Computed values

Compound  Space group  System  Theory  Remark  Result  lab value
SnHgRbCs  #38  neutral Hg-site vacancy (VHg), supercell of 32 atoms  HSE06 hybrid DFT  doubtful  net spin moment of the cell 0.000 μB  -
Al₄Cu₃PdLa₂  #115  neutral antisite La on the Cu sublattice (LaCu) (4-fold site), relative to the pure elements, supercell of 40 atoms  r2SCAN+SOC  -  defect formation energy 1.3 eV  -
Zn₉Ag₂Ca  #12  neutral Zn-site vacancy (VZn) (site 3 of 3), supercell of 36 atoms  HSE06 hybrid DFT  doubtful: a label or description may not fit the structure that was computed  density of states within about 0.4 eV of the Fermi level 0.221 states/eV per atom  -
ZnCaBa  #129  (100) surface plane, film thickness 9.6 Å  HSE06 hybrid DFT  -  work function 2.7 eV  -
Al₂SSe₂  #44  (010) surface plane, film thickness 11.3 Å  DFT (PBEsol)  -  ionization energy 6.2 eV  -
SnCo₂Mn  #123  Ge-for-Sn substitution (GeSn), 25% Ge substitution  LDA (VWN)  -  density of states within about 0.4 eV of the Fermi level 0.601 states/eV per atom; spin polarisation near the Fermi level 24.58 %; net spin moment of the cell 19.89 μB; largest spin moment on one atom 3.038 μB  -
Mg2CdZn5O8  Pm  -  DFT (PBEsol)  -  volume 12 Å³/atom  -
Ti₃La₄O₁₂  #148  S-for-O substitution (SO) (4-fold site), 1-in-24 replacement  HSE06 hybrid DFT  -  calculated widest gap near the Fermi level 3.387 eV; calculated gap between filled and empty levels 3.387 eV  Ti3La4O12 (R-3): optical gap 3.9 eV (at an unstated temperature, from a diffuse-reflectance Tauc plot, on a powder)
WCr5  C2/m  (100) surface, 8.6 Å film  r2SCAN+rVV10  -  density of states within about 0.2 eV of the Fermi level 0.837 states/eV per atom  -
ZnHg₂Cd₃Se₆  #6  Sb-for-Se substitution (SbSe) (site 5 of 6), 1-in-12 replacement  LC-ωPBE  doubtful: the run may have ended in a false, metastable or unconverged electronic or spin state  calculated widest gap near the Fermi level 1.404 eV; calculated gap between filled and empty levels 0.000 eV; net spin moment of the cell 0.000 μB; largest spin moment on one atom 0.001 μB  -
Al₃GaN₂As₂  #6  neutral Ga-site vacancy (VGa), relative to the pure elements, supercell of 32 atoms  PET-OMat-S (machine-learned potential)  -  defect formation energy 2.5 eV  -
Pd₄TiZrHfAs₄  #6  Sc-for-Zr substitution (ScZr), 1-in-4 replacement  PET-MAD-S 1.6 (machine-learned potential)  -  substitution energy -0.5 eV  -
NiAs-type AlP  #194  Sn-for-P substitution (SnP), 1-in-18 replacement  PET-MAD-S 1.6 (machine-learned potential)  -  substitution energy 2.1 eV  -
ScFe4Ga  F-43m  Hf substituting for Sc, 1 in 4  HSE06 hybrid DFT  -  density of states within about 0.4 eV of the Fermi level 0.405 states/eV per atom; spin polarisation near the Fermi level -23.42 %; net spin moment of the cell 41.79 μB; largest spin moment on one atom 2.977 μB  -
In₃ScS₆  #11  (010) surface plane, film thickness 3.8 Å  HISS  -  calculated smallest direct gap 3.110 eV  -
Pd₃La₂Ca  #123  Y-for-La substitution (YLa), 1-in-8 replacement  HSE06 hybrid DFT  -  substitution energy -0.2 eV  -
ordered Hf₀.₇₅Zr₀.₂₅Fe  #123  -  DFT (PBEsol)  -  lattice constant a 3.103 Å; lattice constant c 12.43 Å  -
ordered InSe₀.₈₇₅S₀.₁₂₅  #156  neutral Se-site vacancy (VSe) (site 2 of 7), supercell of 48 atoms  r2SCAN+D3(BJ)  -  mean outward shift of the defect site's first shell of neighbours -0.384 Å; largest shift of a host atom 0.385 Å  -
FeBi2F8  C2/m  (010) surface, 11.0 Å film  HISS  -  net moment 0.4 μB/atom  -
PdCoP  #129  Rh-for-Co substitution (RhCo), 1-in-8 replacement  OFR2  doubtful: it includes the strain energy of another functional's geometry  substitution energy 0.1 eV  -
Os₂LaB₂  #70  neutral antisite La on the Os sublattice (LaOs), relative to the pure elements, supercell of 30 atoms  SG4  doubtful: it includes the strain energy of another functional's geometry  defect formation energy 1.4 eV  -
PdTl2  I4/mcm  (101) surface, 8.7 Å film  HSE06 hybrid DFT  doubtful: it includes the strain energy of another functional's geometry  surface energy 0.5 J/m2  -
rocksalt CrN  #225  -  DFT (PBEsol)  not the ground state  density of states within about 0.4 eV of the Fermi level 1.037 states/eV per atom; spin polarisation near the Fermi level 45.61 %; largest spin moment on one atom 1.648 μB  ordered moment 2.4 μB (for Cr, in the orthorhombic phase below the Néel point, by neutron diffraction)
Ni4Cu3Zn  I4/mmm  -  PET-OMat-S (machine-learned potential)  without LO-TO splitting  top optical phonon 260 cm-1  -